Calculated properties

With HSE06, we obtain for AgCuAl$_2$Te$_4$ (space group I$\bar{4}$2m, No. 121) a formation energy of -0.48 eV/atom.
Calculations on Na$_2$BeS$_2$ (space group Ibam, No. 72) with r2SCAN yield a lattice constant a of 5.967 Å, a lattice constant b of 11.17 Å, a lattice constant c of 5.499 Å, a density of 2.159 g/cm³, a mean distance to the nearest neighbour of 2.405 Å and a mean distance from Na to its 10 nearest neighbours of 3.016 Å.
Calculations on TaTi$_2$Fe$_3$Co$_3$Si$_3$ (space group Imm2, No. 44) with PBEsol yield a density of states within about 0.4 eV of the Fermi level of 0.526 states/eV per atom, a spin polarisation near the Fermi level of 64.37 %, a shear modulus (Hill average) of 93.09 GPa, a Young's modulus (Hill average) of 247.5 GPa, a highest zone-centre vibration of the computed cell of 362.1 cm⁻¹ and a largest spin moment on one atom of 0.779 μB.
With MACE-MPA-0 (machine-learned potential), we obtain for MgBePH (space group P3m1, No. 156) a bulk modulus of 61 GPa.
With HISS+SOC, we obtain for Ba$_2$RhPd (space group R3m, No. 160) (uniaxial strain ∥ [1$\bar{1}$00]: +2.25%) a calculated band gap of 0.00 eV.
With HSE06, we obtain for KLiO (space group Cmce, No. 64) (+2.25% [100]/[010] shear strain) a calculated band gap of 4.12 eV.
Calculations on CdHgZn$_2$Te$_4$ (space group P3m1, No. 156) with B3LYP yield a calculated smallest direct gap of 1.353 eV.
In experiments on MgSO4 (Cmcm), the bulk modulus is 64.11 GPa (neutron powder diffraction to 6.4 GPa at room temperature). With PET-OMAD-S (machine-learned potential), we obtain for magnesium sulphate (space group Pmn2$_1$, No. 31) a bulk modulus of 77 GPa.
Calculations on Al$_4$Si$_4$As$_3$P (space group Cm, No. 8) with r2SCAN yield a formation energy of -0.37 eV/atom.
With SevenNet-l3i5 (machine-learned potential), we obtain for Sr2FeO2Cl2 (space group I4/mmm) a lowest optical phonon at the zone centre (negative if imaginary) of 68.68 cm⁻¹.
With PBEsol+D3(BJ), we obtain for LiICl$_2$ (space group P6$_3$/mmc, No. 194) (remark: without LO-TO splitting) a highest zone-center phonon of 319 cm-1.
With PBEsol, we obtain for Hf$_2$NbBi (space group P4/mmm, No. 123) (same cell size and shape as Hf$_2$NbSb) a lowest optical phonon at the zone centre (negative if imaginary) of 100.7 cm⁻¹.